DFT results

CaZn2F6 (P-31m) by HSE06 → computed smallest direct gap 7.54 eV
Al2 Mn1 Ni1 (P4/mmm) by r2SCAN → maximum local magnetic moment 3.00 Bohr magnetons, μ_0M_s 0.65 T, absolute value of the spin polarization at E<sub>F</sub> 7 %, E(lowest non-FM order) − E(FM) 12 meV per magnetic atom; vs measured: Ni0.5Mn0.5Al (alloy, Pm-3m): saturation moment per atom 0.385 μB (4 K, vibrating sample magnetometry)
Hf1 Se1 (P-3m1), spin-paired calculation by r²SCAN+rVV10 → crystal density 8.84 g/cc, cohesive energy per atom 5.51 eV per atom, total DOS at the Fermi energy 1.011 per eV per atom
As4 Co1 Ru1 (P2/m) by r2SCAN → computed smallest direct gap 0.23 eV, computed band gap with SOC 0.07 eV